monoclinic Mo3ReS4Te4 (space group #6), +2.4% equibiaxial strain in (001)
functional: optB86b-vdW
N(E) within ~0.4 eV of E<sub>F</sub>: 0.398 states/eV per atom

GaAl<sub>7</sub> (space group Cmmm), uniaxial strain ε = -3% along [010]
functional: PBEsol
remark: doubtful: the k-mesh, or the interpolation on it, may be too coarse
E(ε) − E(0): 4.728 meV/atom
uniaxial stress (tension positive): -3.723 GPa

GeC (germanium carbide) (space group R-3m), under 4.5 GPa
functional: GFN1-xTB (tight binding)
remark: doubtful: it relaxed to a cell whose proportions differ from the given one's by over 8%
CBM effective mass: 0.40 m_0

BP (space group P63/mmc)
functional: r2SCAN+rVV10
V/N: 16.1 Å^3/atom
expt.: BP (F-43m): volume = 11.77 Å³/atom (diffraction)